VW2N3 (R32), R32 ordered phase, 67% dissimilar pairs / GGA-PBE / density of states within about 0.4 eV of the Fermi level 0.488 states/eV per atom
PbNiCl4 (C2/m), ε_biax = -4.5% in the (100) plane, all other strains zero / GGA-PBE / calculated band gap 1.2 eV
layered hexagonal AlN (P63/mmc), at 10 GPa / HSE06@PBE / calculated smallest direct gap 5.086 eV [observed: AlN (F-43m): smallest direct gap 5.93 eV (film, spectroscopic ellipsometry)]
manganese gallium sulfide (MnGa2S4), 2D sheet / GGA-PBE (remark: doubtful) / work function 5.7 eV
LaGaAs (I-4m2), (100) biaxial strain, ε = -2% / GGA-PBEsol / density of states within about 0.2 eV of the Fermi level 0.329 states/eV per atom / energy relative to the unstrained cell 5.341 meV/atom / mean in-plane stress, positive in tension -1.961 GPa
TaNbS8 (P422) / GGA-PBE / density 4.631 g/cm³ / mean distance to the nearest neighbour 2.266 Å / lattice constant a 5.545 Å / lattice constant c 6.185 Å / mean distance from the S site to its 5 nearest neighbours 2.626 Å
KSrCO3F (P-6m2) / r²SCAN (remark: doubtful) / hole mass (harmonic mean over directions) 1.990 m_e
zinc-blende germanium carbide, ε_[111] = +2.4%, uniaxial / r²SCAN (remark: without LO-TO splitting) / highest zone-center phonon 668 cm-1
zinc-blende cadmium(II) selenide (F-43m) / DFT-LDA / calculated band gap 0.4 eV [observed: band gap 1.7 eV (zincblende, 300 K)]
GeSiO4 (C2), at 6 GPa / GGA-PBEsol / longest distance from Si to its first shell of neighbours 1.632 Å / change in volume -17.00 %
ScGaN2O8 (P-4) / revPBE / calculated band gap 3.8 eV
cubic SrZrO3 (Pm-3m) / GGA-PBE (remark: doubtful: it includes the strain energy of another functional's geometry) / formation energy -3.2 eV/atom [observed: SrZrO3 (Pnma): formation enthalpy -1767.3 kJ/mol (298 K)]
Al2AsSb (P3m1) / r²SCAN / hole mass (harmonic mean over directions) 0.286 m_e
Ba4Zr3SnO12 (P4/mmm) / rigid-ion Morse (force field) / bulk modulus 174 GPa
perovskite potassium magnesium hydride, ε_biax = +1.5% in the (001) plane, all other strains zero / PBE+D3 / energy relative to the unstrained cell 1.489 meV/atom / mean in-plane stress, positive in tension 1.192 GPa
Ba2TiVS6 (P-3m1), (0001) biaxial strain, ε = -1% / GGA-PBEsol (remark: doubtful) / density of states within about 0.2 eV of the Fermi level 0.350 states/eV per atom / spin polarisation near the Fermi level 50.80 %